Simulation summary

AgNa₂KO₂ in I4/mmm by MACE-MPA-0 (machine-learned potential) → shear modulus (Hill average) 9.17 GPa, Young's modulus (Hill average) 25.14 GPa, elastic constant C11 52.51 GPa, elastic constant C12 17.50 GPa, elastic constant C13 24.66 GPa, elastic constant C33 55.04 GPa
TaNbPd4 in Cmmm, -2% biaxial strain in the (001) plane by DFT (r2SCAN) (remark: doubtful) → energy relative to the unstrained cell 18.71 meV/atom
BaSrZr2O6 in Amm2 by rigid-ion Morse (force field) (remark: doubtful) → volume 14.6 Å³/atom
Mg₅SrGe₂O in Cm by DFT (LDA) (remark: doubtful: it includes the strain energy of another functional's geometry) → formation energy -0.73 eV/atom
Ta₃B₄ in Immm by DFT (PBEsol) → volume 10.2 Å³/atom [expt.: volume = 10.30 Å³/atom (diffraction)]
n = 3 Ruddlesden-Popper Pb₃Ba₄O₁₀ by SevenNet-0 (machine-learned potential) → volume 17.4 Å³/atom
Sr2Ga2Bi in Cmmm, +2% biaxial strain in the (001) plane by r²SCAN+SOC → density of states within about 0.2 eV of the Fermi level 0.528 states/eV per atom, energy relative to the unstrained cell 4.404 meV/atom, mean in-plane stress, positive in tension 1.253 GPa
YVO4 in I41/amd by DD-RSH-CAM → computed smallest direct gap 6.102 eV [expt.: band gap = 3.8 eV]
CeNi in R-3m by DFT (PBEsol) (remark: without LO-TO splitting) → highest zone-center phonon 160 cm-1
Ta₅CN₄ in R3̄m, under 1.5 GPa by hybrid DFT (HSE06) → volume 10.6 Å³/atom
InAl₃Ru₂Ag in Amm2, +3.6% biaxial strain parallel to (001) by r²SCAN+SOC → density of states within about 0.4 eV of the Fermi level 0.399 states/eV per atom
BiLaRb₂S₄ in P2/m by optB86b-vdW → hole mass (harmonic mean over directions) 0.699 m_e
Pd₂Pt₂Co in I4/mmm, under 5 GPa by DFT (PBEsol) → change in volume -1.982 %
ScCo2 in Fd-3m by DFT (PBEsol) → elastic constant C44 70.15 GPa, largest spin moment on one atom 0.842 μB, Poisson's ratio (Hill average) 0.227, longitudinal speed of sound in a polycrystal 5.012 km/s, transverse speed of sound in a polycrystal 2.979 km/s, elastic Debye temperature 418.1 K [expt.: Debye temperature = 457 K (MgCu2 type, calorimetric, extrapolated to 0 K)]
Al₃Ga₄Sb₂As₅ in Imm2 by DFT (PBEsol) → hole mass (harmonic mean over directions) 0.104 m_e
HgLi₂SiS₃Se in Cm, Cm ordering, 50% unlike pairs by PBEsol+D3(BJ) (remark: doubtful: it includes the strain energy of another functional's geometry) → formation energy -0.88 eV/atom
Co₂Fe in Cmmm by PET-OMat-S (machine-learned potential) (remark: not the ground state) → volume 11.2 Å³/atom
Cd3BeSe4 in R3m by DFT (r2SCAN) → hole mass (harmonic mean over directions) 0.303 m_e, shear modulus (Hill average) 15.87 GPa, Young's modulus (Hill average) 43.40 GPa, elastic constant C11 71.08 GPa, elastic constant C12 42.57 GPa
PbZnSbF in P4/nmm by SevenNet-0 (machine-learned potential) → lowest optical phonon at the zone centre (negative if imaginary) 20.40 cm⁻¹
Cs3AgH4 in Imm2 by TPSS (remark: doubtful) → electron effective mass 0.86 m_e
cubic perovskite SrFeO3 in Pm-3m by DFT (PBEsol) → density of states within about 0.2 eV of the Fermi level 0.232 states/eV per atom, spin polarisation near the Fermi level -30.63 %, largest spin moment on one atom 2.720 μB [expt.: ordered moment = 2.7 μB (cubic perovskite, for Fe, spiral order, near-stoichiometric oxygen)]
palladosilicide (Pd₂Si), +1% biaxial strain parallel to (101̄0) by PET-OMAD-S (machine-learned potential) → energy relative to the unstrained cell 1.456 meV/atom, mean in-plane stress, positive in tension 1.671 GPa
SnZnAu₂S₄ in I4̄2m, in the unit cell of Ag₂ZnSnS₄ by r²SCANh → computed band gap 0.25 eV
Ge₃S₂Te₄ in P3m1, under 2 GPa by r²SCAN+rVV10 → density of states within about 0.2 eV of the Fermi level 0.581 states/eV per atom
ordered GaTe₀.₂₅Se₀.₂₅S₀.₅, 2D sheet, uniaxially strained by -1.5% along a shortest lattice vector by HSE06+D3(BJ) (remark: doubtful) → electron affinity 3.55 eV
Mg2TaS3 in P-3m1 by DFT (PBEsol) (remark: without LO-TO splitting) → highest zone-center phonon 378 cm-1
BiBaO₃ in Pm3̄m by OFR2 → reflectance at 589 nm 6.367 %, refractive index at 589 nm 1.647, extinction coefficient at 589 nm 0.173, refractive index at 193 nm 2.282, extinction coefficient at 193 nm 1.275
Be₂SrNa₂F₈ in R3̄m by hybrid DFT (HSE06) → electron effective mass 0.56 m_e
ordered K₀.₂₅Rb₀.₇₅LiTe in I4mm, -1.5% biaxial strain parallel to (001) by HISS → computed band gap 3.44 eV
P2O2Te in I4/mmm by hybrid DFT (HSE06) → computed band gap 0.00 eV
ordered PbCdS₀.₅Se₁.₅ in R3m by MACE-MPA-0 (machine-learned potential) → formation energy -0.49 eV/atom
Cs₃H₂F in Cmmm by DFT (r2SCAN) → volume 30.0 Å³/atom